First-principles data

compound  symmetry  case  functional  remark  result  measured
Fe2OCl4  C2/m  -  r²SCAN  -  formation energy from the elements -1.2 eV atom⁻¹  -
PbI2  R-3m  -  PBE  -  calculated Eg (direct) 2.56 eV  PbI2 (P-3m1): band gap 2.4 eV
AlCuK2P2  P42/m  compare: mixture  BEEF-vdW against the same mixture  -  formation energy from competing phases (BEEF-vdW) 27 meV per atom  -
Cd2Ni3Ce  R3m  -  r²SCAN  -  volumetric mass density 9.14 g/cm3; cohesive energy 3.51 eV atom⁻¹; total DOS at the Fermi energy 0.759 per eV per atom  -
MoO3  Cmcm  -  r2SCAN+rVV10  -  calculated VBM–CBM gap 2.5 eV  MoO3 (orthorhombic layered, Pnma): band gap 3.0 eV
L10 MnGa  P4/mmm  -  r²SCAN  -  formation energy from the elements -0.2 eV atom⁻¹  -
TiAl3-type InPd3  I4/mmm  -  the RPA on formation and cohesion (on PBEsol's orbitals)  from fcc In  formation energy E_f at the RPA level -0.51 eV atom⁻¹  -
LuOF  P4/nmm  -  vdW-DF-cx  -  formation energy from the elements -3.8 eV atom⁻¹  -
Pd6Ge2P  P-62m  -  r²SCAN  -  magnetic moment 0.0 Bohr magnetons per atom  -
AlKS2  I-42d  -  PBE  -  magnetic moment 0.0 Bohr magnetons per atom  -
In2RhLi3  P-62m  -  r²SCAN  -  magnetic moment 0.0 Bohr magnetons per atom  -
Al3Pd2La  P6/mmm  -  r²SCAN  -  volumetric mass density 6.44 g/cm3; decomposition energy ΔEd (compound minus competing phases) -41 meV per atom; cohesive energy 4.70 eV atom⁻¹; total DOS at the Fermi energy 0.42 per eV per atom  -
AgLi3S2  Ibam  -  PBE  -  volumetric mass density 3.06 g/cm3; decomposition energy ΔEd (compound minus competing phases) 5 meV per atom; cohesive energy 3.28 eV atom⁻¹  -
Li2CuC3N3  R3m  -  r²SCAN  -  volume per atom 13 A^3/atom  -
RhYbAs  P-62m  -  r²SCAN  -  volumetric mass density 10.76 g/cm3; cohesive energy 4.57 eV atom⁻¹; total DOS at the Fermi energy 1.62 per eV per atom  -
CeYBi  I4/mmm  -  PBE  -  magnetic moment 0.0 Bohr magnetons per atom  -
UCoSr2O6  P21/c  -  r2SCAN+U  -  volume per atom 14 A^3/atom  -
TiLi2O3  C2/m  -  HSE06  -  calculated Eg (direct) 4.87 eV; volumetric mass density 3.47 g/cm3; decomposition energy ΔEd (compound minus competing phases) -49 meV per atom  TiLi2O3 (β, C2/c): density 3.413 g/cm³ (ceramic, biphasic sample, nominal 20 mol% TiLi2O3 in Li4SiO4, XRD Rietveld refinement)
Hf2FeCoSb2  P-4m2  -  PBE  -  volumetric mass density 10.46 g/cm3; decomposition energy ΔEd (compound minus competing phases) -113 meV per atom; cohesive energy 5.21 eV atom⁻¹; total DOS at the Fermi energy 0.71 per eV per atom  -
TiTcSi  Pnma  -  r²SCAN  -  magnetic moment 0.0 Bohr magnetons per atom  -
BeLi3BrF4  R3m  -  r²SCAN  -  formation energy from the elements -2.9 eV atom⁻¹  -
CdNa2S2  P-1  -  r²SCAN  -  formation energy from the elements -1.0 eV atom⁻¹  -
ZnGdSi  P63/mmc  -  r²SCAN  -  calculated VBM–CBM gap 0.0 eV  -
HgKAs  P63/mmc  -  r²SCAN  -  calculated VBM–CBM gap 0.0 eV  band gap 0.14 eV (single crystal, thermal activation fit of resistivity)